Computed values

SrGe2Si2 (space group P-3m1) was studied in MACE-MPA-0 (machine-learned potential), where its softest optical mode frequency at q = 0 (negative if unstable) equals 46.85 1/cm.
Within PET-OMAD-S (machine-learned potential), In6P2AsSb3 (space group Pmm2) is found to have a softest optical mode frequency at q = 0 (negative if unstable) of 31.71 1/cm.
Ba2P (space group R-3m) was studied in DFT (LDA), where its softest optical mode frequency at q = 0 (negative if unstable) equals 74.73 1/cm.
Within DFT-PBEsol, Y2GaN3 (space group I4/mmm) is found to have a softest optical mode frequency at q = 0 (negative if unstable) of -250.5 1/cm.
In experiments on PbTiO3 (P4mm), the electronic permittivity is 6.25 and the refractive index is 2.668 (ceramic, at 633 nm, 300 K, ellipsometry). Within DFT-PBE, tetragonal PbTiO3 (space group P4mm) is found to have a softest optical mode frequency at q = 0 (negative if unstable) of 94.93 1/cm, an average ε_∞ of 6.149, a directionally averaged long-wavelength refractive index of 2.480 and a birefringence (n_e − n_o) of -0.067.
Within GFN1-xTB (tight binding), 3R-WS2 (-1% biaxial strain in the (10-10) plane) is found to have a softest optical mode frequency at q = 0 (negative if unstable) of 310.5 1/cm.
Within SevenNet-0 (machine-learned potential), EuLi2Ag3 (space group Cmmm) is found to have a softest optical mode frequency at q = 0 (negative if unstable) of 49.97 1/cm.
Within MACE-MPA-0 (machine-learned potential), KSbO2 (space group R-3m) is found to have a softest optical mode frequency at q = 0 (negative if unstable) of -173.5 1/cm.
Within rev-vdW-DF2, CaHfAs2 (space group R-3m) is found to have a softest optical mode frequency at q = 0 (negative if unstable) of 107.0 1/cm.
Measurements on unstrained Ta2O5 (phase not stated) find an electronic permittivity of 4.84 (refractive index squared) and a refractive index of 2.28 (at 400 nm). Ta2O5 (space group Cmmm) (+3% uniaxial strain along [100], other dimensions held) was studied in DFT-PBE, where its softest optical mode frequency at q = 0 (negative if unstable) equals -88.61 1/cm, its average ε_∞ equals 5.508 and its directionally averaged long-wavelength refractive index equals 2.347.
Within PET-OMAD-S (machine-learned potential), SrAu2 (space group P6/mmm) is found to have a softest optical mode frequency at q = 0 (negative if unstable) of 57.56 1/cm.
Within optB88-vdW, ordered TlBr0.5Cl0.5 (space group P4/mmm) is found to have a softest optical mode frequency at q = 0 (negative if unstable) of 12.50 1/cm.
P2TeSe (space group R-3m) was studied in optB88-vdW, where its softest optical mode frequency at q = 0 (negative if unstable) equals 109.6 1/cm.
Within MACE-MPA-0 (machine-learned potential), TiWSi4 (space group Amm2) (remark: doubtful: it relaxed to a cell whose proportions differ from the given one's by over 8%) is found to have a softest optical mode frequency at q = 0 (negative if unstable) of 95.57 1/cm.
RbCdBr3 (space group Pm-3m) was studied in DFT-r2SCAN, where its softest optical mode frequency at q = 0 (negative if unstable) equals 32.30 1/cm.
Within SevenNet-l3i5 (machine-learned potential), Cu2NiBi (space group Fm-3m) is found to have a softest optical mode frequency at q = 0 (negative if unstable) of 64.65 1/cm.
Within DFT-PBE, LaRu3Si2 (space group P6/mmm) (at 12 GPa) is found to have a softest optical mode frequency at q = 0 (negative if unstable) of -39.59 1/cm.
VTaO4 (space group P-4m2) was studied in PET-OMat-S (machine-learned potential), where its softest optical mode frequency at q = 0 (negative if unstable) equals -54.34 1/cm.
Within DFT-PBEsol, Pb3Se2Te (space group P-3m1) (-0.75% biaxial strain in the (0001) plane) is found to have a softest optical mode frequency at q = 0 (negative if unstable) of 45.40 1/cm.
WSSe (space group P-6m2) (-1% biaxial strain in the (0001) plane) was studied in PBE+D3(BJ), where its softest optical mode frequency at q = 0 (negative if unstable) equals 29.08 1/cm.
Experiment gives GaN (P63mc) an electronic permittivity of 5.35 (hexagonal, 298 K) and a refractive index of 2.5 (wurtzite, 298 K, near band gap energy). Within r2SCAN+D4, GaN is found to have a softest optical mode frequency at q = 0 (negative if unstable) of 142.5 1/cm, an average ε_∞ of 5.380, a directionally averaged long-wavelength refractive index of 2.319 and a birefringence (n_e − n_o) of 0.034.
Within PBE+D3(BJ), TiS2 (space group P-3m1) (on the lattice of TiSe2) is found to have a softest optical mode frequency at q = 0 (negative if unstable) of 92.35 1/cm.
fluorite-type Al2Cu (at 20 GPa) was studied in PET-OMat-S (machine-learned potential), where its softest optical mode frequency at q = 0 (negative if unstable) equals 327.4 1/cm.
ordered Ga0.5Al0.5Sb (space group P3m1) was studied in DFT (LDA), where its softest optical mode frequency at q = 0 (negative if unstable) equals 43.01 1/cm.